Simulation summary

With rev-vdW-DF2, we obtain for Ge<sub>2</sub>TiSbTe<sub>5</sub> (P3m1, trigonal) a largest spin moment on one atom of 0.823 μB.

With PET-MAD-S 1.6 (machine-learned potential), we obtain for Pd<sub>2</sub>Cd (P6<sub>3</sub>/mmc, hexagonal) a lowest optical phonon at the zone centre (negative if imaginary) of -59.95 cm⁻¹.

With WC, we obtain for α-calcium metal a volume of 41 Å³ per atom. In experiments on it, the volume is 43.93 Å³/atom (298 K, diffraction).

With r²SCAN, we obtain for titanium aluminium carbide 312 (P6<sub>3</sub>/mmc, hexagonal) a density of 4.243 g/cm³, a mean distance to the nearest neighbour of 2.232 Å, a lattice constant a of 3.072 Å, a lattice constant c of 18.64 Å and a mean distance from the Ti site to its first shell of neighbours of 2.136 Å. In experiments on it, the density is 4.2 g/cm³ (312 MAX phase) and a = 3.075, c = 18.567 Å (312 MAX phase, hexagonal, 300 K, powder XRD).

With PBE, we obtain for a sheet of GaS an electron effective mass of 0.33 electron masses.

Calculations on Mo<sub>4</sub>SSe<sub>6</sub>Te (Pm, monoclinic) (uniaxial strain ∥ [010]: +1.5%) with PBE+D3(BJ) yield a theoretical smallest direct gap of 1.057 eV.

Calculations on ScN (P63mc) (on the lattice of InN) with r2SCAN0 yield a theoretical band gap of 5.1 eV. Experimentally, unstrained ScN (rock salt, Fm-3m) has a band gap of 1.2 eV (ARPES).

With PBE, we obtain for CoPdNi<sub>2</sub> (R3m, rhombohedral) a formation energy of 0.1 eV per atom.

Calculations on MnRh<sub>2</sub>Ge (Fm-3m, cubic) (at the lattice parameters of MnCo<sub>2</sub>Ge) with LAK yield a density of states within about 0.2 eV of the Fermi level of 0.239 states/eV per atom, a mean Fermi velocity of 6.475 10⁵ m/s, a spin polarisation near the Fermi level of 71.42 % and a largest spin moment on one atom of 3.742 μB.

With PBEsol, we obtain for ordered Cd<sub>0.5</sub>Zn<sub>0.5</sub>S (P-4m2, tetragonal) ((001)-plane biaxial strain: +2.25%, cell clamped out of plane) (remark: doubtful) a mean electronic relative permittivity of 6.332 and a long-wavelength refractive index (mean over directions) of 2.516.

Calculations on Ge<sub>5</sub>Si (P3m1, trigonal) with Tersoff (force field) yield a volume of 22 Å³ per atom.

With PBEsol, we obtain for SnSi<sub>2</sub>O<sub>6</sub> (C2, monoclinic) (uniaxial strain ∥ [100]: +3%) a lattice constant a of 9.477 Å, a lattice constant b of 4.840 Å, a lattice constant c of 5.619 Å, a density of 3.491 g/cm³, a mean distance to the nearest neighbour of 1.660 Å and a shortest distance from O to its first shell of neighbours of 1.621 Å.

With Stillinger-Weber (force field), we obtain for Hg3Zn2Se2Te3 (R3m) (-1.2% uniaxial strain along [11-20]) an energy relative to the unstrained cell of 0.560 meV/atom and a uniaxial stress, positive in tension of -0.480 GPa.

Calculations on Cr<sub>3</sub>WMo<sub>2</sub>N<sub>6</sub> (Cm, monoclinic) (uniaxial strain ∥ [010]: -1%) with PBEsol yield a density of states within about 0.4 eV of the Fermi level of 0.642 states/eV per atom, an energy relative to the unstrained cell of 1.536 meV/atom and a uniaxial stress, positive in tension of -5.394 GPa.

Calculations on CoZrN2Cl (F222) (+2.4% biaxial strain in the (001) plane) with PBEsol yield a volume of 15 Å³ per atom.

With PBEsol, we obtain for AgAl<sub>3</sub> (C2/m, monoclinic) (under biaxial strain of +1.6% in the (001) plane) a longest distance from Al to its first shell of neighbours of 2.969 Å and a strain normal to the (001) plane of -1.316 %.

Calculations on CuAu-type In<sub>0.5</sub>Ga<sub>0.5</sub>As (under biaxial strain of -0.75% in the (001) plane) with PBE yield a volume of 26 Å³ per atom.

With PET-OMat-S (machine-learned potential), we obtain for Cd5Hg3Te8 (Pm) (Pm order with 33% unlike pairs) a formation energy of -0.3 eV per atom.

Calculations on wurtzite InP (P63mc) with PBE0 yield a theoretical band gap of 1.8 eV. Experimentally, InP (P63mc) has a band gap of 1.42 eV (nanostructure, 300 K, photoluminescence).

With PBEsol, we obtain for Sc2FeO3S (P-6m2) a volume of 14 Å³ per atom.

With r²SCAN, we obtain for lithium lanthanum double tungstate (I-4, tetragonal) (under biaxial strain of -2% in the (001) plane) a theoretical band gap of 4.4 eV.

With EAM (force field), we obtain for NiPd (P4/nmm, tetragonal) a bulk modulus of 159 GPa.

Calculations on Al<sub>2</sub>Mo (Fm-3m, cubic) with EAM (force field) (remark: without LO-TO splitting) yield a highest zone-center phonon of 178 cm⁻¹.

With LAK, we obtain for ordered Hf<sub>0.25</sub>Zr<sub>0.75</sub>S<sub>2</sub> (Amm2, orthorhombic) a hole mass (harmonic mean over directions) of 0.474 m_e.

With r²SCAN, we obtain for BST 50/50 (Cm, monoclinic) an electron effective mass of 0.82 electron masses.

With PBE, we obtain for ZB gallium monoarsenide a volume of 24 Å³ per atom. Measurements on it find a volume of 22.59 Å³/atom (diffraction).

Calculations on PdNi<sub>2</sub> (Immm, orthorhombic) (uniaxial strain ∥ [001]: +0.75%) with MACE-MPA-0 (machine-learned potential) yield a volume of 13 Å³ per atom.

With PET-OMat-S (machine-learned potential), we obtain for w-aluminium nitride a formation energy of -1.5 eV per atom. Experimentally, AlN (P63mc) has a formation enthalpy of -318.4 kJ/mol (wurtzite, 300 K).

Calculations on ordered AlAs<sub>0.5</sub>Sb<sub>0.5</sub> (R3m, rhombohedral) ((10-10)-plane biaxial strain: +2.4%, cell clamped out of plane) with PBE0@PBE yield a theoretical band gap of 1.4 eV.

Calculations on α-cristobalite GeO2 (P41212) with r²SCAN yield a volume of 15 Å³ per atom. Experiment gives GeO2 (P42/mnm) a volume of 9.26 Å³/atom (diffraction).

With PBEsol, we obtain for niobium hemicarbide (P-3m1, trigonal) (under biaxial strain of -1% in the (0001) plane) a lowest optical phonon at the zone centre (negative if imaginary) of 158.6 cm⁻¹.

With PET-OMat-S (machine-learned potential), we obtain for In2GaBAs4 (I-4) (+2% biaxial strain in the (100) plane, other dimensions held) an energy relative to the unstrained cell of 7.872 meV/atom and a mean in-plane stress, positive in tension of 2.585 GPa.